Calculated properties

Compound; Space group; System; Functional; Remark; Result; observed
Ag4InBi; F-43m; Al substituting for In, 1 in 4; r²SCAN+D3(BJ); doubtful: it includes the strain energy of another functional's geometry; substitution energy 0.7 eV; -
LiF; I4/mmm; neutral Li vacancy, under -1.6% of biaxial strain in the (001) plane, 32-atom cell; PBEsol; -; "avg. 1NN radial relaxation around the defect (+ outward, − inward) 0.083 angstrom; largest displacement of a host atom 0.105 angstrom"; -
phi-AgIn2; I4/mcm; -; r²SCAN+SOC; doubtful; density of electronic states g(E) within roughly 0.4 eV on either side of the Fermi level 0.345 states/eV per atom; -
hexagonal Mg-Cd-Cu-Ga compound MgCdCu₃Ga; #186; -; SevenNet-l3i5 (machine-learned potential); -; "shear sound speed (polycrystalline) 1.854 km/s; Debye temperature derived from elastic moduli 252.3 K"; -
cubic Co-Al compound Co₇Al; #225; -; PBEsol; -; "density of electronic states g(E) within roughly 0.4 eV on either side of the Fermi level 1.370 states/eV per atom; spin polarization around the Fermi energy -47.69 %; max. atomic spin moment ms 1.423 μB"; -
tetragonal hafnium ruthenium silicide Hf₂RuSi₂ (100); #127; film 9.4 angstroms in thickness; HSE12s; -; vacuum work function 4.2 eV; -
MgNi4As2; P42/mnm; (001) surface, 9.1 Å film; r²SCAN+rVV10; -; vacuum work function 4.7 eV; -
monoclinic Ag-Al compound Ag₆Al₅; #8; v(Al)⁰ center (next to 8 Ag and 4 Al), Al-rich environment, 33 atoms per supercell; HSE06; doubtful: it includes the strain energy of another functional's geometry; ΔEf 0.5 eV; -
rhombohedral niobium vanadium boride Nb₂VB₆; #166; -; SevenNet-l3i5 (machine-learned potential); -; formation energy -0.7 eV per atom; -
hexagonal scandium palladium lead germanide ScPd₆PbGe; #174; -; PBEsol; -; "isotropic aggregate VP 4.245 km/s; shear sound speed (polycrystalline) 1.902 km/s; Debye temperature derived from elastic moduli 252.8 K"; -
monoclinic Cu₂ZnSiO₄ (010); #12; film 5.6 angstroms in thickness; HSE06; -; "nearest-neighbor distance averaged over all atoms 1.748 angstrom; film thickness (nucleus to nucleus) 5.743 angstrom; closest atom–atom distance 1.648 angstrom"; -
rhombohedral In₄Ga₃P₆As; #160; Si(P) center (site 1 of 6), 1-in-18 replacement; rVV10; -; calculated ε(lowest unoccupied) − ε(highest occupied) 0.000 eV; -
AgCu2; I4/mmm; (101) surface, 10.6 Å film; PBEsol; -; density of electronic states g(E) within roughly 0.2 eV on either side of the Fermi level 0.301 states/eV per atom; -
orthorhombic silver manganese titanium sulfide AgMnTiS₄; #74; Ti(Mn)⁰ center, supercell size: 28 atoms, reference: pure elements; r2SCAN; doubtful: it includes the strain energy of another functional's geometry; ΔEf -1.9 eV; -
tetragonal Ba₂CaCu₂ZnO₆; #123; -; SevenNet-l3i5 (machine-learned potential); -; lowest zone-centre optic mode frequency (negative when imaginary) 46.85 cm^-1; -
cubic protactinium phosphide Pa₃P₄; #220; v(Pa)⁰ center, supercell size: 28 atoms; r2SCAN; -; density of electronic states g(E) within roughly 0.4 eV on either side of the Fermi level 1.126 states/eV per atom; -
Lu2Si2O7; P21/m; P substituting for O (site 5 of 5), 1 in 28; AM05; -; "net spin magnetization integrated over the cell 1 μB; max. atomic spin moment ms 0.316 μB"; -
monoclinic Sc₄GeO₈ (100); #12; film 10.1 angstroms in thickness; HISS; -; ionisation energy 10.1 eV; -
tetragonal lanthanum vanadate (001); #88; film 8.9 angstroms in thickness; HISS+SOC; -; calculated lowest direct band-gap energy E_dir 5.285 eV; -
rhombohedral Pt-Cu compound PtCu₆; #166; -; r²SCAN+SOC; -; density of electronic states g(E) within roughly 0.4 eV on either side of the Fermi level 0.303 states/eV per atom; -
W2Pd; P4/nmm; -; GAM; -; density of electronic states g(E) within roughly 0.4 eV on either side of the Fermi level 0.888 states/eV per atom; -
Sc2Ir3Zn; P-3m1; (11-20) surface, 13.3 Å film; r²SCAN+SOC; -; density of electronic states g(E) within roughly 0.2 eV on either side of the Fermi level 0.500 states/eV per atom; -
NbPdSi; Pnma; Li substituting for Si, 25% Li; r²SCAN+rVV10; -; density of electronic states g(E) within roughly 0.4 eV on either side of the Fermi level 0.512 states/eV per atom; -
marrite (AgPbAsS₃); -; -; HSE06; -; atomic volume 24 Å³/atom; volume 22.90 Å³/atom (diffraction)